At the PET-OMat-S (machine-learned potential) level, Pt3V (Pm-3m) (uniaxial strain ∥ [111]: +2%) shows a volume of 15.2 A^3/atom. Measurements on unstrained Pt3V (Pm-3m) find a volume of 14.49 Å³/atom (diffraction).
According to LDA, WMo2Se2Te4 (P3m1) has a volume of 23.1 A^3/atom.
At the LDA level, TiAs2S6 (R3) ((0001)-plane biaxial strain: +1.5%) shows an E_strain of 2.390 meV atom⁻¹ and a mean biaxial stress (tension positive) of 1.130 GPa.
According to HISS, Ti2CO (I41/amd) has a calculated band gap of 0.00 eV.
According to LDA, ZnTi2 (P-62m) has a volume of 15.1 A^3/atom.
At the r2SCAN+rVV10 level, LuHBrI (P63mc) shows a calculated minimum vertical band gap of 3.803 eV.
At the DD-r2SCANH level, SnGa3CN3 (Pm) shows a calculated band gap of 2.04 eV.
According to r²SCAN, PdLiKF6 (P312) (at the lattice parameters of RbLiPdF6) has a softest optical mode frequency at q = 0 (negative if unstable) of 77.97 cm^-1, a relative permittivity ε_r (electronic contribution, averaged over directions) of 2.159, a n_avg (long-wavelength limit, mean over directions) of 1.469 and a double refraction (n_e − n_o) of -0.072.
At the HSE level, Al4GaN2As3 (R3m) shows a DOS within ~0.2 eV of E_F of 0.028 states/eV per atom.
At the GGA-PBEsol level, HfSi (Cmcm) shows a volume of 16.6 A^3/atom. Experimentally, HfSi (Pnma) has a volume of 16.97 Å³/atom (diffraction).
According to r²SCAN, FeTa5 (P4/mmm) has a cell parameter a of 3.204 Å, a lattice parameter c of 9.857 Å, a D_calc of 15.77 g/cm^3 and a mean distance to the closest neighbouring atom of 2.772 Å.
According to DD-r2SCANH, Ga2AgS3I (Cm) has a calculated minimum vertical band gap of 2.707 eV.
According to HSE, Zn2Mg3Au (Amm2) has a DOS within ~0.2 eV of E_F of 0.199 states/eV per atom.
At the r²SCAN level, MoNi3 (Pm-3n) shows a formation enthalpy of 0.00 eV per atom.
At the PET-MAD-S 1.6 (machine-learned potential) level, CuNb (P4/mmm) shows a softest optical mode frequency at q = 0 (negative if unstable) of 178.8 cm^-1.
According to GGA-PBEsol, Cu2MgSr (R-3m) has an elastic tensor component C13 of 18.72 GPa, an elastic tensor component C33 of 57.99 GPa, an elastic tensor component C44 of 15.18 GPa, a free-carrier plasma energy averaged over all directions of 5.722 eV, a Drude plasma frequency for light polarized in the basal plane of 6.337 eV and a bare c-axis plasma frequency ω_p,c of 4.234 eV.
According to AM05, MoRuSi (I4mm) has a volume of 13.3 A^3/atom.
According to r2SCAN+rVV10, Bi4Se4Br3Cl (Cm) has a calculated band gap of 1.54 eV.
According to LDA, Ba3Sr3Se2Te4 (C2) (remark: doubtful: it includes the strain energy of another functional's geometry) has a ΔH_mix relative to Sr3SeTe2 (Immm) and Ba3SeTe2 (Immm) of 14.85 meV atom⁻¹.
At the r²SCAN level, PbCs2Br4 (C2/m) ((010)-plane biaxial strain: +1%) shows a softest optical mode frequency at q = 0 (negative if unstable) of 34.85 cm^-1, a relative permittivity ε_r (electronic contribution, averaged over directions) of 3.321 and a n_avg (long-wavelength limit, mean over directions) of 1.822.
At the r²SCAN level, GaTlCl2F4 (C2/m) (remark: doubtful: the cell and its end members may not have kept one structure) shows a ΔH_mix relative to TlGaF6 (R-3) and TlGaCl6 (R-3) of 17.01 meV atom⁻¹.
According to LDA, Pb3SSe2 (P-3m1) has an elastic tensor component C44 of 53.82 GPa, a ν (Hill average) of 0.266, a longitudinal wave velocity of the polycrystalline aggregate of 3.513 km/s, a transverse sound velocity v_t of the polycrystalline aggregate of 1.982 km/s and a Θ_D (elastic) of 220.1 K.
At the r2SCAN+SOC level, SnV2 (I4/mmm) (under 9 GPa pressure) shows a DOS within ~0.2 eV of E_F of 0.617 states/eV per atom and a Fermi-surface average of v_F of 3.415 10⁵ m/s.
At the HSE level, Sn2Be2PAs3 (C2) ((001)-plane biaxial strain: +3%) shows a cell parameter a of 12.82 Å, a lattice parameter b of 5.716 Å, a lattice parameter c of 5.468 Å, a D_calc of 4.744 g/cm^3, a mean distance to the closest neighbouring atom of 2.340 Å and a shortest Be–neighbor distance in the first coordination shell of 2.242 Å.
At the HSE level, Rh2Nb (Cmcm) shows a formation enthalpy of -0.58 eV per atom.
At the PET-OMat-S (machine-learned potential) level, PdPtSr4 (C2/m) shows a bulk modulus K of 17 GPa.
At the HSE level, BiLi2Rb (R3m) (remark: doubtful: it includes the strain energy of another functional's geometry) shows a formation enthalpy of -0.55 eV per atom.
At the PET-OMat-S (machine-learned potential) level, MgCd5S4Te2 (P3m1) (remark: without LO-TO splitting) shows an ω_max(Γ) of 340 cm^-1.
According to optB88-vdW, Cd2Sn2SSe3 (R3m) has a calculated band gap of 0.00 eV.
According to GGA-PBEsol, Pd3CdMgSi (R3m) (uniaxial strain ∥ [1-100]: +0.8%) has a calculated band gap of 0.00 eV.
According to r2SCAN+D3(BJ), K2Pd3Se4 (Fmmm) has a volume of 24.8 A^3/atom.
At the r²SCAN level, Ca2RuIrGaSi (Pmm2) shows a softest optical mode frequency at q = 0 (negative if unstable) of 130.4 cm^-1.